Simulation summary

Calculations on stannite Cu<sub>2</sub>BeSnS<sub>4</sub> with DFT-r2SCAN yield an electronic permittivity by r2SCAN of 8.95.

With DFT-r2SCAN, we obtain for RbCuHfS<sub>3</sub> (Cmcm) a density of 5.24 g/cm³, an energy above competing phases of -98 meV/atom and a cohesive energy of 4.80 eV/atom.

With DFT-r2SCAN, we obtain for Zn<sub>3</sub>Ta<sub>4</sub>O<sub>13</sub> (P-1) a calculated least direct gap of 3.69 eV.

With DFT-HSE06, we obtain for double perovskite Ba<sub>2</sub>ScNbO<sub>6</sub> a volume of 13.8 Å³/atom.

Calculations on the Hf<sub>5</sub>Sb<sub>3</sub> (10-12) surface (P6<sub>3</sub>/mcm) with DFT-r2SCAN yield a work function of 3.93 eV.

With DFT-r2SCAN, we obtain for Rh<sub>5</sub>IrSe<sub>8</sub> (P2) a bulk modulus of 135 GPa.

With DFT-r2SCAN, we obtain for the (001) surface of NbB (I41/amd) (slab: large) an adsorption energy of H by r2SCAN of -1.00 eV, an adsorption energy of N by r2SCAN of -3.05 eV and an adsorption energy of H less that of N by r2SCAN of 2.05 eV.

With r2SCAN+rVV10, we obtain for Hg3ZnTe4 (I-42m) an elongation of the equilibrium shape of 1, a flatness of the equilibrium shape of 1.19, a share of the equilibrium shape on its main form of face of 50 %, a mean surface energy of the equilibrium shape of 0.29 J/m², a formation energy of a 5 nm particle of -0.174 eV per atom and a sphericity of the equilibrium shape of 0.91.

With HSE06+D3, we obtain for Li<sub>4</sub>GaAl<sub>3</sub>Te<sub>4</sub>Se<sub>4</sub> (P1) a calculated least direct gap of 3.20 eV, a calculated band gap with spin-orbit coupling of 2.81 eV, a density of 4.20 g/cm³ and an energy above competing phases of 24 meV/atom.

Calculations on YAuS<sub>2</sub> (R-3m) with DFT-r2SCAN yield a bulk modulus of 61 GPa.

With r2SCAN+rVV10, we obtain for Tl<sub>2</sub>HfCl<sub>6</sub> (Fm-3m) a magnetic moment of 0.00 μB/atom.

Calculations on Ba<sub>6</sub>Ga<sub>10</sub>Al<sub>2</sub>O<sub>23</sub>(O<sub>2</sub>) (C2) with DFT-r2SCAN yield a density of 4.92 g/cm³, an energy above competing phases of 28 meV/atom and a cohesive energy of 5.27 eV/atom.

Calculations on ZrIrAl5 (P4/mmm) with DFT-r2SCAN yield a volume of 17.0 Å³/atom.

With DFT-r2SCAN, we obtain for RbZr<sub>3</sub>CoP<sub>2</sub>S<sub>2</sub> (R-3m) a shear modulus of 55 GPa and a Young's modulus of 139 GPa.

Calculations on Gd<sub>2</sub>TaSnC<sub>2</sub> (P6<sub>3</sub>/mmc) with DFT-r2SCAN yield a volume of 17.8 Å³/atom.

Experimentally, GaSe (R3m) has a band gap of 2.0 eV. With DFT-HSE06, we obtain for gamma-GaSe (R3m) a calculated band gap of 1.61 eV.

With DFT-r2SCAN, we obtain for Ta3NbN4 (P-6m2) a magnetic moment of 0.00 μB/atom.

Calculations on the BiBO<sub>3</sub> (10-14) surface (R-3c) with DFT-r2SCAN yield an ionization potential of 5.86 eV.

Calculations on Mg<sub>6</sub>ZrO<sub>8</sub> (Fm-3m) with DFT-r2SCAN yield a shear modulus of 98 GPa and a Young's modulus of 237 GPa.

Calculations on the (061) surface of BaPtAs2 (Cmcm) with DFT-r2SCAN yield a work function of 3.46 eV.

Experimentally, Ti (P63/mmc) has a volume of 17.66 Å³/atom (diffraction). With DFT-r2SCAN, we obtain for omega-phase Ti a volume of 17.1 Å³/atom.

With r2SCAN+rVV10, we obtain for the KGaTe<sub>2</sub> (1 0 0) surface (I4/mcm) a surface energy of 0.33 J/m2.

Calculations on Ba5LaTh25P32 (P2/m) with DFT-PBEsol yield a density of 7.61 g/cm³ and a states at Fermi level of 0.44 per eV per atom.

Calculations on the (0001) surface of BaPd2Sn (P63/mmc) with DFT-r2SCAN yield a work function of 1.44 eV.